Calculated properties

HSEsol run on LiAlSe2 (lithium aluminum selenide) [Pna21], (010) surface, film 12.4 angstroms in thickness finished: calculated smallest direct gap = 3.924 eV [expt.: bulk LiAlSe2 (Pna21): band gap 3.6 eV (powder, optical band gap)]
DFT-PBEsol run on Ca3FeN3 [Cmcm] finished: formation energy = -0.86 eV/atom